First-principles data

Task: estimate the GGA-PBE result for GaAl₂SbAs₂ (space group F222, no. 22) (remark: doubtful).
Answer: average electronic part of the relative permittivity 12.78 and n_avg (long-wavelength limit, mean over directions) 3.574

Q: What does r²SCAN give for a neutral C-site vacancy (site 1 of 4) in Ti₄Mo₄C₅ (space group Cm, no. 8) (26-atom cell)?
A: The mean density of states in a window of roughly ±0.4 eV centred on EF is 0.588 states/eV per atom.

Task: estimate the GGA-PBEsol result for Ba₂PtAuAs₂ (space group P-6m2, no. 187) (remark: without LO-TO splitting).
Answer: highest-frequency Γ mode without LO–TO splitting 191 cm^-1

Task: estimate the TPSS result for a (010)-oriented Pb₅S₃Se₂ surface (space group Immm, no. 71) (6.1 Å film).
Answer: VBM depth below vacuum 4.41 eV

Task: estimate the PBE+D3(BJ) result for ZrSnS₂Te₂ (space group P3m1, no. 156).
Answer: cell parameter a 3.824 Å and unit-cell edge length c 12.38 Å

Q: What does LDA give for a sheet of CrPSe₄ (space group C2/m, no. 12) (2 layers)?
A: The work function Φ is 5.40 eV.

Q: What does GGA-PBE give for Hg on the Ir site in A15 Ti₃Ir (space group Pm-3n, no. 223) (1 in 8)?
A: The cell parameter a is 5.039 Å, the mean dopant–neighbour distance over the 12 closest atoms is 2.893 Å and the lattice volume change on a per-atom basis is 1.358 %.

Task: estimate the RPBE result for Sc₃GaIn₂N₆ (space group Pm, no. 6) (remark: doubtful: it includes the strain energy of another functional's geometry).
Answer: formation energy -0.61 eV per atom

Q: What does GGA-PBEsol give for C on the N site (site 4 of 4) in Ge₃Si₃N₈ (space group Imm2, no. 44) (1 in 16) (remark: doubtful: it includes the strain energy of another functional's geometry)?
A: The substitution energy is 3.68 eV.

Q: What does LDA give for Ga₃BP₄ (space group P-43m, no. 215) (remark: doubtful)?
A: The effective mass of electrons is 0.29 m0.

Task: estimate the GGA-PBEsol result for Ti2SnCN2 (space group P3m1).
Answer: mean density of states in a window of roughly ±0.4 eV centred on EF 0.254 states/eV per atom

Task: estimate the PBE+D3(BJ) result for a (0001)-oriented alpha-bismuth surface (3.9 Å film) (remark: doubtful: it includes the strain energy of another functional's geometry).
Answer: surface energy γ 0.35 J/m2
When Bi (phase not stated) is measured, the mean surface energy is 0.55 J/m² (523 K, approximate value).

Task: estimate the GGA-PBEsol result for the (100) surface of Ca4Bi2O (space group I4/mmm) (9.4 Å film).
Answer: VBM depth below vacuum 3.06 eV

Q: What does HSE06@PBE give for a neutral S-site vacancy (site 2 of 2) in LiGaS₂ (lithium thiogallate) (space group Pna2₁, no. 33) (32-atom cell)?
A: The calculated maximum gap around the Fermi energy is 3.269 eV and the calculated HOMO-LUMO gap is 3.269 eV.
In the lab, LiGaS2 (Pna21) shows an optical gap of 4.02 eV (at 80 K, from a Tauc plot of absorption, on a single crystal).

Q: What does r²SCAN give for CdSb (cadmium antimonide) (space group Pbca, no. 61)?
A: The calculated energy gap is 0.36 eV.
When it is measured, the band gap is 0.45 eV (298 K).

Task: estimate the GGA-PBE result for a (100)-oriented HfVO₄ surface (space group Cmmm, no. 65) (13.1 Å film) (remark: doubtful: it includes the strain energy of another functional's geometry).
Answer: surface energy γ 0.44 J/m2

Task: estimate the GGA-PBEsol result for a (11-20)-oriented NiCu₂Al surface (space group R-3m, no. 166) (7.8 Å film).
Answer: surface energy γ 1.59 J/m2

Task: estimate the PBE+D3(BJ) result for SbInSeTe₂ (space group R3m, no. 160).
Answer: average volume per atom 29.1 Å3/atom

Q: What does r2SCAN+rVV10 give for a (110)-oriented Heusler Ni₂MnSn surface (4.2 Å film)?
A: The mean density of states in a window of roughly ±0.2 eV centred on EF is 0.655 states/eV per atom, the spin polarization ratio near the Fermi energy is 2.34 % and the maximum atom-resolved spin moment is 4.038 μB.

Task: estimate the HSE06+D3(BJ) result for a sheet of Al₂SeS (space group R3m, no. 160) (1 layer).
Answer: calculated energy gap 2.87 eV

Q: What does r²SCAN give for Ge substituting for Sb in LiZnSb (space group Pmmn) (under +0.5% of biaxial strain in the (100) plane, 25% Ge)?
A: The mean density of states in a window of roughly ±0.4 eV centred on EF is 0.188 states/eV per atom.

Task: estimate the r2SCAN+D4 result for the (101) face of Bi₂O₂Te (bismuth oxytelluride) (space group I4/mmm, no. 139) (11.4 Å film) (remark: doubtful: it includes the strain energy of another functional's geometry).
Answer: surface energy γ 0.60 J/m2

Q: What does PBE+D3(BJ) give for a sheet of PdTaNbS6 (space group Cm) (2 layers)?
A: The cleaving energy is 0.54 J/m2.

Task: estimate the PBE+D3(BJ) result for a sheet of AuAlSe₂ (space group Pmn2₁, no. 31) (2 layers).
Answer: average nearest-neighbor distance 2.447 Å, z_max − z_min of the atomic positions 8.896 Å and mean interlayer distance 5.507 Å